Calculated properties

Crystal  Symmetry  System  Method  Calculated band gap [eV]  experimental value
monoclinic CuBeGaSe₃  #8  -  GW (G0W0@r²SCAN)  1.96  -
rhombohedral Am₆HfO₁₂  #148  -  HSE06  0.22  -
orthorhombic PbVO₃Cl  #62  structure relaxed with r2SCAN+rVV10  G0W0@r²SCAN  3.54  band gap 2.25 eV (powder, diffuse reflectance)
tetragonal CuIn₃Sb₂Te₂  #115  -  GW (G0W0@HSE06)  0.63  -